First-principles data

formula  space group  case  functional  remark  result  observed
LaAuGe(11-20) surface  P-6m2  d_slab = 4.4 Å  r2SCAN  -  surface energy 1.20 J m⁻²  -
Y2CI2  R-3m  free-standing 2D crystal, layer number N = 1  HSEsol  -  IP 5.65 eV  -
InGeTe2  R-3m  -  PET-OMat-S (machine-learned potential)  -  V/N 28.8 A^3/atom  -
Pb3SnS4  Pmn2_1  neutral antisite Sn on the Pb sublattice (Sn_Pb) (site 1 of 2), 32-atom supercell  evGW0@r2SCAN  -  calculated widest gap in the density of states around EF 0.944 eV; calculated E_gap (HOMO-LUMO) 0.944 eV  -
Sc3CAs(100) surface  Cmcm  d_slab = 3.5 Å  SOGGA  -  E_vac − EF 2.89 eV  -
CrSb3SeS7  R3m  -  r2SCAN+rVV10  -  E_f -0.43 eV/atom  -
CdIn4P4Se  R3m  (11-20) surface, 4.2 Å film  r2SCAN  -  IP 5.64 eV  -
AuAlS2  P2/c  -  HSE06  -  calculated energy gap 1.32 eV  -
ordered Ga0.5Al0.5Sb  C222  neutral Sb vacancy (V_Sb) (site 1 of 2), 24-atom host supercell, chemical potentials taken from the elemental phases  PET-OMat-S (machine-learned potential)  -  defect formation enthalpy ΔHf 2.78 eV  -
MgVN2(11-20) surface  R-3m  d_slab = 7.2 Å  r2SCAN+D3(BJ)-ATM  -  average DOS within approximately ±0.2 eV of the Fermi level 0.212 states/eV per atom; spin polarization near EF 65.45 %; largest single-site spin moment (m_max) 0.898 μB  -
CoPt6Ni5  Cmmm  (010) surface, 11.4 Å film  EAM (force field)  -  surface energy 2.49 J m⁻²  -
ScNi2B  P3_212  Co substituting for Ni (Co_Ni), 1 out of 18  r2SCAN+rVV10  -  calculated E_gap (HOMO-LUMO) 0.000 eV  -
RbZnInAs2(100) surface  C2/m  d_slab = 20.2 Å  optB88-vdW  -  calculated Eg (direct) 0.267 eV  -
CaLa2Ni2(100) surface  Cmmm  d_slab = 8.3 Å  PBEsol  -  surface energy 0.85 J m⁻²  -
TiMo3Se6Te2  Imm2  P substituting for Se (next to 3 Mo), 1 in 12  LDA  doubtful: it includes the strain energy of another functional's geometry  energy of substitution 1.09 eV  -
chalcopyrite copper gallium disulfide  I-42d  -  PBEsol  -  calculated energy gap 0.84 eV  band gap 2.43 eV (chalcopyrite, direct)
Ti2Br3ClI2  Pm  -  rev-vdW-DF2  -  E_f -1.44 eV/atom  -
Rh2WO6  P42/mnm  (001) surface, 9.0 Å film  HSE06  doubtful: this k-mesh is coarse for a metal  IP 4.53 eV  -
RbAg3Te2  P-3m1  neutral Te vacancy, 36-atom cell  DD-RSH-CAM  -  calculated widest gap in the density of states around EF 2.724 eV; calculated E_gap (HOMO-LUMO) 2.724 eV  -
post-perovskite magnesium metagermanate  Cmcm  Ir substituting for Mg (Ir_Mg), 1 out of 6  DD-r2SCANH  -  calculated E_gap (HOMO-LUMO) 2.642 eV; net spin magnetisation per cell 1 μB; largest single-site spin moment (m_max) 0.778 μB  -
TiMo3(100) surface  Cmmm  d_slab = 9.4 Å  BEEF-vdW  doubtful: it includes the strain energy of another functional's geometry  surface energy 3.04 J m⁻²  -
zircon scandium vanadate  -  Te substituting for vanadium (Te_V), 1 out of 8  HSE06  -  calculated widest gap in the density of states around EF 2.547 eV; calculated E_gap (HOMO-LUMO) 1.655 eV; net spin magnetisation per cell 1 μB; largest single-site spin moment (m_max) 0.162 μB  undoped ScVO4 (I41/amd): optical gap 3.49 eV (77 K, lowest band of the luminescence excitation spectrum)
lithium titanium pyrophosphate  P2_1  As substituting for P (As_P) (site 2 of 2), 1 out of 8  vdW-DF-C09  -  net spin magnetisation per cell 2 μB; largest single-site spin moment (m_max) 0.876 μB  -
MoAl(001) surface  Fd-3m  d_slab = 7.7 Å  PBEsol  -  surface energy 2.57 J m⁻²  -